DFT results

α-gallium oxide / DFT-PBE / bulk modulus 200 GPa [lab value: bulk modulus 220 GPa (powder, synchrotron X-ray diffraction in a diamond-anvil cell)]
cubic Zr2Sc2O7 (Fd-3m, cubic) / r2SCAN+D3(BJ) / bulk modulus 182 GPa
MnFePdPt (Pmm2) / PET-OMat-S (machine-learned potential) (remark: not the ground state) / bulk modulus 157 GPa
cubic niobium carbide / PET-OMAD-S (machine-learned potential) / bulk modulus 265 GPa [lab value: bulk modulus 320 GPa (298 K, isothermal)]
hexagonal cadmium telluride (CdTe) (P63/mmc, hexagonal) / PET-OMAD-S (machine-learned potential) / bulk modulus 53 GPa [lab value: CdTe (cubic, F-43m): bulk modulus 42.4 GPa (298 K)]
Mg2SnGeO6 (R3) / MACE-MPA-0 (machine-learned potential) / bulk modulus 150 GPa
monoclinic SnTiSi2O8 (C2, monoclinic) / MACE-MPA-0+D3(BJ) (machine-learned potential) / bulk modulus 19 GPa
BaCaMg4As4 (P2/m) / DFT-PBEsol / bulk modulus 51 GPa